We ran r2SCAN+rVV10 on the potassium thallium bromide KTlBr4 in Pnma and found that its volume is 37.0 Å³ per atom.
When the hafnium zirconium nitride Hf4Zr3N in Cmc21 is calculated with r2SCAN, the volume is 20.0 Å³ per atom.
We ran r2SCAN on the Ca-Mo-Cu compound Ca2MoCu in Pmma and found that its volume is 27.0 Å³ per atom.
We ran HSE06 on MnAl2O5 in Cmcm and found that its volume is 9.7 Å³ per atom.
When Hf2PS2 in P63/mmc is calculated with r2SCAN+rVV10, the volume is 20.7 Å³ per atom.
When the Mn-Fe compound MnFe in P4/nmm is calculated with r2SCAN, the volume is 12.9 Å³ per atom.
When AuCAs in P2/m is calculated with r2SCAN+rVV10, the volume is 16.3 Å³ per atom.
We ran r2SCAN+U on GeV2O5 in Fddd and found that its volume is 12.0 Å³ per atom.
When the magnesium cobalt germanide MgCoGe in P4/nmm is calculated with r2SCAN, the volume is 15.2 Å³ per atom.
We ran r2SCAN on K3LiGe2Si2 in Pnma and found that its volume is 28.8 Å³ per atom.
We ran r2SCAN on the Cr-Ni compound CrNi3 in I4/mmm and found that its volume is 10.9 Å³ per atom.
We ran r2SCAN+rVV10 on RbZnSb in P4/nmm and found that its volume is 30.3 Å³ per atom.
When the chromium silver germanide CrAgGe2 in C2/m is calculated with r2SCAN, the volume is 16.7 Å³ per atom.
When the aluminum ruthenium oxide Al2RuO6 in Pbcn is calculated with r2SCAN, the volume is 9.3 Å³ per atom.
We ran r2SCAN on K2NiAs2 in Cmcm and found that its volume is 26.3 Å³ per atom. Measurements on K2NiAs2 (Cmcm) find a volume of 26.32 Å³/atom (diffraction).
We ran r2SCAN+rVV10 on the barium antimonide Ba3Sb2 in I-42d and found that its volume is 43.4 Å³ per atom.